- LaSbO₄ (I4₁/a): HSE06 lattice constant a 5.416 Å, lattice constant c 11.70 Å, density 6.284 g/cm³, mean distance to the nearest neighbour 1.990 Å, shortest distance between two atoms 1.891 Å
- CaIrAl4Si2 (P4/mmm): r²SCAN lattice constant a 4.141 Å, lattice constant c 8.380 Å
- RbCrS₂O₈ (P3̄), substitutional vanadium impurity at the S site, site fraction 1/6: r²SCAN net spin moment of the cell 8 μB, largest spin moment on one atom 2.256 μB
- Hg₃STe₂ (C2), substitutional I impurity at the Te site (I_Te), site fraction 1/8: rev-vdW-DF2 (remark: doubtful: it includes the strain energy of another functional's geometry) substitution energy -0.20 eV
- CaF2 (Fm-3m), O substituting for F, 3.12% O: HSE06 (remark: doubtful: the run may have ended in a false, metastable or unconverged electronic or spin state) calculated widest gap near the Fermi level 6.026 eV, calculated gap between filled and empty levels 1.296 eV; vs observed: undoped CaF2 (Fm-3m): optical gap 11.2 eV (VUV reflectance)
- ordered YTe₀.₅Se₀.₅ (P6₃/mmc), neutral Y self-interstitial (Yᵢ), 32-atom supercell: PBEsol density of states within about 0.4 eV of the Fermi level 0.497 states/eV per atom
- ZrTa3C4 (I4/mmm), neutral Ta vacancy (site 1 of 2), 40-atom cell, from the pure elements: PBEsol (remark: doubtful) defect formation energy 5.33 eV
- Ba2ZrFeO6 (Fm-3m), Rb substituting for Ba, 1 in 6: HSE06 (remark: doubtful: the run may have ended in a false, metastable or unconverged electronic or spin state) net spin moment of the cell 7 μB, largest spin moment on one atom 2.313 μB
- Ba₂Au₄ZnGe₃ (P4̄m2), neutral Zn-on-Au antisite defect (Zn_Au) (site 2 of 3), 30-atom supercell: r²SCAN density of states within about 0.4 eV of the Fermi level 0.399 states/eV per atom
- Bi₄Ta₂O₁₁ (P1̄): r²SCAN+D3(BJ) energy of formation -2.13 eV/atom
- PuOs₂Si₂(100) surface (I4/mmm), film thickness 4.1 Å: PBEsol surface energy 2.42 J/m2
- YSc3Sb4 (Cmmm), Ca substituting for Sc (site 1 of 2), 1 in 12: r²SCAN density of states within about 0.4 eV of the Fermi level 0.160 states/eV per atom